DFT results

Calculations on SrPd2Al3 (P6/mmm) with r²SCAN (remark: without LO-TO splitting) yield a top zone-centre optical mode of 375 cm-1.
With GGA-PBEsol, we obtain for orthorhombic Al$_{3}$GaN$_{5}$Y (Imm2, no. 44) (remark: without LO-TO splitting) a top zone-centre optical mode of 770 cm-1.
With rev-vdW-DF2, we obtain for 2H-Se$_{2}$W (P6$_{3}$/mmc, no. 194) (remark: without LO-TO splitting) a top zone-centre optical mode of 299 cm-1. Measurements on it find a highest zone-centre phonon of 310 cm⁻¹ (resonant Raman scattering).
Calculations on tetragonal Ag$_{2}$ScSi$_{2}$ (I4/mmm, no. 139) with GGA-PBEsol (remark: without LO-TO splitting) yield a top zone-centre optical mode of 534 cm-1.